DFT results

Compound & Space group & Case & experiment & Functional & Mean atomic volume [Å^3/atom] \\
\hline
ordered W$_{0.5}$Mo$_{0.5}$S$_2$ & P$\bar{6}$m2 & +0.75% biaxial strain in the (0001) plane & - & optB88-vdW & 19 \\
PdPbS$_2$ & Imma & at 8 GPa & - & r²SCAN & 19 \\
CoP$_3$ skutterudite & - & +1.5% biaxial strain in the (111) plane & unstrained CoP3 (Im-3): volume 14.33 Å³/atom (diffraction) & GGA-PBE & 15 \\
TaMg$_2$ScO$_6$ & Pmm2 & - & - & SevenNet-0 (machine-learned potential) & 15 \\
Mg$_2$RbBO$_3$F$_2$ & R32 & - & - & GGA-PBE & 18 \\
ordered Sn$_{0.5}$Si$_{0.5}$O$_2$ & Imm2 & - & - & GGA-PBEsol & 21 \\
Cd$_2$AsPTe$_6$ & Cm & -1.5% uniaxial strain along [010] & - & rev-vdW-DF2 & 33 \\
RhRu$_3$ & Pm$\bar{3}$m & - & - & LDA & 13 \\
PtNiSn & P63/mmc & at 10 GPa & - & PET-OMat-S (machine-learned potential) & 15 \\
Cu & Fm$\bar{3}$m & - & volume 11.49 Å³/atom (180 K, diffraction) & rev-vdW-DF2 & 12 \\
AlTi & R$\bar{3}$m & - & - & EAM (force field) & 18 \\
GaAl4As4Sb & R3m & - & - & CHGNet 0.3.0 (machine-learned potential) & 25 \\